Simulation summary

Task: estimate the r²SCAN result for wurtzite CdS (P6₃mc, No. 186) (uniaxial strain ∥ [0001]: +2%, transverse dimensions constant).
Answer: computed smallest direct gap 1.543 eV
Measurements on unstrained CdS (greenockite, P63mc) find a band gap of 2.4 eV.

Q: What does GGA-PBEsol give for AgAl3As2Se2 (P-4m2)?
A: The computed smallest direct gap is 1.001 eV.

Task: estimate the revTPSS result for SrCaO₂ (R3̄m, No. 166).
Answer: computed smallest direct gap 3.634 eV

Q: What does N12-SX give for Al₃P₂As (P3m1, No. 156) (under 3 GPa)?
A: The computed smallest direct gap is 3.382 eV.

Task: estimate the GGA-PBEsol result for MgCdZnO3 (P3m1).
Answer: computed smallest direct gap 0.519 eV

Q: What does DD-r2SCANH give for In₂Al₂P₃As (P4̄m2, No. 115) (+3% [110] uniaxial strain)?
A: The computed smallest direct gap is 2.029 eV.

Task: estimate the HSE12 result for half-Heusler ZrIrSb.
Answer: computed smallest direct gap 2.700 eV
In experiments on ZrIrSb (F-43m), the smallest direct gap is 1.9 eV (powder, diffuse reflectance).

Task: estimate the r²SCAN result for Cd₃HgS₂Se₂ (R3m, No. 160).
Answer: computed smallest direct gap 0.502 eV

Task: estimate the HSE result for BaSr2Tl4O9 (R32).
Answer: computed smallest direct gap 1.139 eV

Task: estimate the HSE result for SrCu₂SiS₄ (I4̄2m, No. 121).
Answer: computed smallest direct gap 2.555 eV
In experiments on SrCu2SiS4 (P31), the smallest direct gap is 3.4 eV (powder, diffuse reflectance).

Q: What does SCAN give for NaCaAsO₄ (I4̄, No. 82)?
A: The computed smallest direct gap is 4.494 eV.

Q: What does WC give for CdZn₆Te₇ (R3m, No. 160)?
A: The computed smallest direct gap is 1.060 eV.

Q: What does LDA give for Pb₂Cd₂S₃Se (R3̄m, No. 166)?
A: The computed smallest direct gap is 0.743 eV.

Task: estimate the B3LYP+SOC result for Mg₂Cd₅STe₆ (R3m, No. 160).
Answer: computed smallest direct gap 1.114 eV

Task: estimate the DD-RSH-CAM result for ScAl₃N₄ (P3m1, No. 156) (ε_biax = -1% in the (0001) plane).
Answer: computed smallest direct gap 4.991 eV

Task: estimate the r2SCANh result for BaSnF6 (R-3m).
Answer: computed smallest direct gap 7.160 eV

Q: What does M06 give for LiBiOSe (P4/nmm) (-1.5% biaxial strain in the (001) plane)?
A: The computed smallest direct gap is 3.304 eV.

Q: What does HSE give for NaIn2I3 (Immm) (-4.5% biaxial strain in the (010) plane)?
A: The computed smallest direct gap is 2.229 eV.

Task: estimate the GW (G0W0@r2SCAN) result for Mg2SiO4 (P-3m1) (+1.5% biaxial strain in the (0001) plane, other dimensions held).
Answer: computed smallest direct gap 7.636 eV
Experimentally, unstrained Mg2SiO4 (forsterite, Pnma) has a band gap of 8.8 eV.

Q: What does HSE give for LiCa2NS (P4/mmm)?
A: The computed smallest direct gap is 2.108 eV.

Task: estimate the GGA-PBEsol result for ZrTiSnS₆ (P3m1, No. 156).
Answer: computed smallest direct gap 0.508 eV

Task: estimate the r2SCAN+rVV10 result for HfPt4S10 (C2/m) (on the lattice of HfSn4S10).
Answer: computed smallest direct gap 1.294 eV

Task: estimate the HSE06+D3 result for Bi₂S₂BrI (Pmm2, No. 25).
Answer: computed smallest direct gap 2.215 eV

Task: estimate the LDA (VWN) result for 3R-MoS₂ (R3m, No. 160) (+2% [11̄00] uniaxial strain).
Answer: computed smallest direct gap 1.697 eV

Q: What does GW (G0W0@r2SCAN) give for NaLaIn2Br6 (R3)?
A: The computed smallest direct gap is 5.614 eV.

Task: estimate the LDA result for rhombohedral Bi2Te3 (R-3m) (at 3 GPa) (remark: doubtful: the gap is so narrow that the bands may be crossed or inverted).
Answer: computed smallest direct gap 0.132 eV
As measured, Bi2Te3 (R-3m) at ambient pressure has a smallest direct gap of 0.18 eV.

Q: What does optB88-vdW give for Pb₃Zn₂SeTe₄ (R3m, No. 160)?
A: The computed smallest direct gap is 0.957 eV.

Task: estimate the optB88-vdW result for BiGaTe₃ (Cmc2₁, No. 36).
Answer: computed smallest direct gap 0.909 eV

Task: estimate the MN12-SX result for Rb5AgSOTe (P4mm).
Answer: computed smallest direct gap 1.518 eV

Task: estimate the evGW0@r2SCAN result for TaIrSi (F-43m).
Answer: computed smallest direct gap 2.131 eV

Q: What does LC-ωPBE give for B3 AlP (+2.4% [111] uniaxial strain)?
A: The computed smallest direct gap is 8.740 eV.
Experimentally, unstrained AlP (F-43m) has a smallest direct gap of 3.6 eV (298 K).

Q: What does LDA give for CaMg2Sb2 (P-3m1)?
A: The computed smallest direct gap is 1.422 eV.